DFT results

GFN1-xTB (tight binding) run on In4GaP4As (R3m) finished: cell volume per atom = 25.8 Å3/atom
hybrid DFT (HSE06) run on CuNb2O6 (copper(II) niobate) (C2/m) (remark: not the ground state) finished: maximum local spin moment = 0.786 μ_B
rVV10 run on IrSnS4 (P2/m) (remark: without LO-TO splitting) finished: top zone-centre optical mode = 336 cm^-1
DFT (r2SCAN) run on Cu3IrZn8 (Pm-3m) finished: cell volume per atom = 15.8 Å3/atom
DFT (r2SCAN) run on LaNi2Al2 (P4/nmm) finished: average DOS within approximately ±0.2 eV of the Fermi level = 0.719 states/eV per atom
HSEsol run on SrLaAgSe3 (C2/m) finished: calculated minimum direct band gap = 1.682 eV
hybrid DFT (HSE06) run on TiRh4Al5 (P4/mmm) (remark: doubtful: it includes the strain energy of another functional's geometry) finished: formation energy = -1.17 eV/atom
DFT (r2SCAN) run on Ga7P4As3 (R3m) finished: cell volume per atom = 21.3 Å3/atom
DFT (r2SCAN) run on TiMoNiAl5 (Pmm2) finished: average DOS within approximately ±0.2 eV of the Fermi level = 0.540 states/eV per atom
revPBE0 run on MgPb3S3Se (R3m), +4.5% biaxial strain in (0001), no Poisson relaxation finished: strong optical absorption onset E_onset at 10 μm⁻¹ = 3.003 eV, R(589 nm) = 30.38 %, optical constant n at 589 nm = 3.455, imaginary part of the refractive index at 589 nm = 0.044, optical constant n at 193 nm = 1.055, imaginary part of the refractive index at 193 nm = 1.988
DFT-PBEsol run on B19 WIr finished: cell volume per atom = 14.7 Å3/atom; vs measured: volume 14.78 Å³/atom (diffraction)
DFT (r2SCAN) run on Tl2HgSnS4 (C2) finished: crystal density = 6.467 g/cm3, ⟨dNN⟩ = 2.573 Å, a = 10.25 Å, unit-cell edge length b = 8.147 Å, lattice parameter c = 6.848 Å, angle β between the conventional lattice vectors a and c = 129.7 deg; vs measured: Tl2HgSnS4 (tetragonal, I-42m): density 6.876 g/cm³ (calculated from X-ray cell)